First-principles data

r2SCANh gives monoclinic Li2NiO2F (space group C2/m) an atomic volume of 8 Å³ per atom.
HSE06 gives anti-Ruddlesden–Popper Ca4Bi2O an atomic volume of 27 Å³ per atom.
r2SCAN gives Tb2NiIr (space group P21/m) an atomic volume of 21 Å³ per atom.
r2SCANh gives orthorhombic Hg2BeTe3 (space group Cmc21) an atomic volume of 30 Å³ per atom.
r2SCAN predicts that hexagonal HfBeSi (space group P63/mmc) has an atomic volume of 14 Å³ per atom.
r2SCAN gives Ti3N (space group R-3c) an atomic volume of 14 Å³ per atom.
r2SCAN gives GdIrGa5 (space group P4/mmm) an atomic volume of 18 Å³ per atom.
r2SCAN+rVV10 gives triclinic NbSeSCl2 (space group P-1) an atomic volume of 23 Å³ per atom.
r2SCAN gives rhombohedral Sc4Pt3Ga (space group R-3m) an atomic volume of 18 Å³ per atom.
r2SCAN gives tetragonal ZrFe4Al8 (space group I4/mmm) an atomic volume of 14 Å³ per atom.
r2SCAN gives tetragonal Tm2CdIn5 (space group P4/mmm) an atomic volume of 24 Å³ per atom.
r2SCAN gives monoclinic KLiZn3O4 (space group Cm) an atomic volume of 12 Å³ per atom.
r2SCAN gives tetragonal BaMg2F6 (space group P4/mmm) an atomic volume of 14 Å³ per atom.
HSE06+D3 predicts that orthorhombic HgSnS3 (space group Cmc21) has an atomic volume of 22 Å³ per atom.
When PdSe2 (Pbca) is measured, the volume is 21.20 Å³/atom (diffraction). r2SCAN+rVV10 gives monoclinic palladium diselenide an atomic volume of 20 Å³ per atom.
In the lab, BiF3 (Fm-3m) shows a volume of 12.09 Å³/atom (295 K, diffraction). r2SCAN+rVV10 predicts that BiF3 (space group Pnma) (no spin) has an atomic volume of 13 Å³ per atom.